Within DFT (PBEsol), the neutral N interstitial in RuFeP2 (Pmc2_1) (calculated in a cell of 32 atoms) is found to have a greatest distance moved by any host atom of 0.602 Å. Within DFT (r2SCAN), the CaMnOS(100) surface (Cmc2_1) (film thickness 3.7 Å) (remark: not the ground state) is found to have a highest spin moment of any atom of 3.968 μ_B. Within mBEEF, the YTlGeBr6(11-20) surface (P312) (film thickness 14.4 Å) is found to have a computed smallest valence-to-conduction band gap at the same k-point of 3.824 eV. Within DFT (r2SCAN), MgCr5Te3Se5 (Cm) is found to have a ΔE_f of -0.75 eV/atom. the PdAu2Sn6(100) surface (C2/m) (film thickness 5.0 Å) was studied in hybrid DFT (HSE06) (remark: doubtful: it includes the strain energy of another functional's geometry), where its E_surf equals 0.62 J/m². A Sr-for-Bi substitution in Bi2Ge3O9 (P6_3/m) (1-in-4 replacement) was studied in HLE17, where its net spin magnetization integrated over the cell equals 1.021 μ_B and its highest spin moment of any atom equals 0.189 μ_B. HfTiN (C2/m) was studied in DFT (r2SCAN), where its shortest interatomic contact equals 2.088 Å. Within DFT (r2SCAN), a Ge-for-As substitution in CuCo2As2O8 (P-1) (1-in-8 replacement) is found to have a ΔE_sub of -0.42 eV. Within PET-MAD-S 1.6 (machine-learned potential), a neutral S vacancy defect (site 1 of 6) in Ge3Bi2S6 (R3m) (33 atoms per supercell, pure elements as reference) (remark: doubtful: it includes the strain energy of another functional's geometry) is found to have a defect formation enthalpy ΔH_f of 1.87 eV. An As-for-P substitution in MgCrP2O7 (C2) (25% As substitution) was studied in hybrid DFT (HSE06), where its cell length a equals 6.704 Å, its unit-cell parameter b equals 8.388 Å, its c lattice constant equals 4.620 Å, its doped-site bond distance d_avg, averaged over the 4 nearest neighbours equals 1.679 Å and its change in cell volume per atom equals 2.662 %. The (100) surface of Pd4AuSn (C2/m) (16.7 Å film) was studied in hybrid DFT (HSE06), where its computed VBM–CBM gap equals 0.00 eV. the Ag5Cu4(100) surface (Fmm2) (film thickness 7.8 Å) was studied in DFT (r2SCAN) (remark: doubtful), where its near-Fermi-level density of states (DOS, window half-width ≈ 0.2 eV) equals 0.327 states/eV per atom. Within DFT (r2SCAN), a Si-for-Al substitution in La2FeAlO6 (C2/m) (1-in-4 replacement) (remark: not the ground state) is found to have a net spin magnetization integrated over the cell of 19 μ_B and a highest spin moment of any atom of 3.990 μ_B. Within DFT (PBEsol), the (110) surface of Mg2La3Ag (P4/mmm) (11.0 Å film) is found to have a near-Fermi-level density of states (DOS, window half-width ≈ 0.2 eV) of 1.152 states/eV per atom. γ-Ti3O5 (C2/c) was studied in AM05, where its near-Fermi-level density of states (DOS, window half-width ≈ 0.4 eV) equals 0.726 states/eV per atom. A (10-10) slab of CrGe (thickness ≈ 12 Å, Pb substituted for the outermost Ge) was studied in DFT (PBEsol), where its net magnetization equals 0.12 μB/atom. Within r2SCAN+D3(BJ), CuH6N2Br (C2/c) is found to have a cell length a of 6.732 Å, a unit-cell parameter b of 12.58 Å and a c lattice constant of 5.651 Å. In the lab, it shows a = 6.602, b = 12.879, c = 5.861 Å (single crystal, 100 K, single-crystal diffraction, on the paper's own axes). Within HSE12s, the Nb4CuGaC2(11-20) surface (P-6m2) (film thickness 7.8 Å) is found to have a near-Fermi-level density of states (DOS, window half-width ≈ 0.2 eV) of 0.432 states/eV per atom. the Pb4Cd2S3Se3(010) surface (C2/m) (film thickness 6.2 Å) was studied in hybrid DFT (HSE06) (remark: doubtful: the k-points may have missed a band edge, or a crossing of bands), where its E_vac − E_VBM equals 4.57 eV. A neutral Br vacancy defect (site 2 of 2) in K2ScTlBr6 (R3) (calculated in a cell of 30 atoms) was studied in DFT (r2SCAN), where its net spin magnetization integrated over the cell equals 1 μ_B and its highest spin moment of any atom equals 0.446 μ_B. Within rMS-RPBEl, a neutral Pd vacancy (site 3 of 4) in MgTi2Pd9 (P4/mmm) (48-atom cell, from the pure elements) (remark: doubtful: it includes the strain energy of another functional's geometry) is found to have a defect formation enthalpy ΔH_f of 2.06 eV. MgZnGeSiO6 (Cc) was studied in MACE-MPA-0+D3(BJ) (machine-learned potential), where its ΔE_f equals -2.40 eV/atom. NbCr4Ga (F-43m) was studied in DFT (LDA), where its near-Fermi-level density of states (DOS, window half-width ≈ 0.4 eV) equals 0.664 states/eV per atom. Within r2SCAN+rVV10, the BaMnFeP2(100) surface (I-4m2) (film thickness 5.7 Å) is found to have a near-Fermi-level density of states (DOS, window half-width ≈ 0.2 eV) of 0.517 states/eV per atom, a spin polarisation near the Fermi level of 34.67 % and a highest spin moment of any atom of 3.315 μ_B.